[DFT-HSE06] tetragonal Cu2ZnGeTe4 (I-4), substitutional vanadium on the Cu site (site 2 of 2), 1 out of 8 (remark: doubtful: the moment doesn't fit the electron count, so bands are partly filled on this k-mesh): calculated energy gap between occupied and unoccupied states = 0.000 eV, cell spin magnetic moment = 2.75 μ_B, maximum site-projected spin moment = 2.505 μ_B
[DFT-PBEsol] tetragonal zircon BiVO4 (I41/amd), Li substituting for V, 12.5% Li: cell spin magnetic moment = 2 μ_B, maximum site-projected spin moment = 0.293 μ_B
[PBEsol+DMFT] trigonal ScCoZn (P31m): maximum dynamically screened moment of a d shell in the paramagnetic state = 0.165 μ_B, largest instantaneous d-shell magnetic moment = 1.371 μ_B
[DFT-r2SCAN] orthorhombic Ca2MgAsSb (Cmc2_1), substitutional Na on the Ca site (Na_Ca) (9-fold site), 1 out of 12: substitutional energy = 1.92 eV
[HISS] monoclinic Mo3S5Te (Cm), freestanding sheet, 1-layer (remark: doubtful): electron affinity (EA) = 3.61 eV
[DFT-r2SCAN] tetragonal ordered ZrIn0.5Al0.5 (I-4m2): ΔH_f = -0.40 eV per atom
[r²SCAN+D3(BJ)] Zr3Nb2Ge3 (P63/mcm), neutral Nb vacancy, 32-atom cell, from the pure elements: E_f = 2.26 eV
[DFT-HSE06] Y2Sc3In3N8 (Cmm2), C substituting for N (next to 1 In, 3 Sc and 2 Y), 1 in 16: calculated energy gap between occupied and unoccupied states = 1.155 eV, cell spin magnetic moment = 1 μ_B, maximum site-projected spin moment = 0.582 μ_B
[DFT-r2SCAN] (11-20) trigonal Ru3Pt2Ni surface (P3m1), film thickness 6.8 Å: surface formation energy = 2.68 J m-2
[DFT-r2SCAN] RbAuTe (P63/mmc): a-axis lattice constant = 4.734 Å, lattice constant c = 10.47 Å, ρ = 6.699 g/cm3, mean nearest-neighbour (NN) spacing = 3.084 Å, shortest nearest-neighbor distance = 2.733 Å [lab value: a = 4.681, c = 10.375 Å (diffraction)]
[r²SCAN+SOC] orthorhombic Ba2CuGa7 (C222), substitutional Sn on the Ga site (Sn_Ga) (site 1 of 5), 1 out of 21: density of states N(E) averaged over approximately E_F ± 0.4 eV = 0.321 states/eV per atom
[DFT (LDA)] Mg2Y (I41/amd) (remark: doubtful: it includes the strain energy of another functional's geometry): ΔH_f = -0.03 eV per atom [lab value: Mg2Y (P63/mmc): formation enthalpy -36.01 kJ/mol (calorimetry)]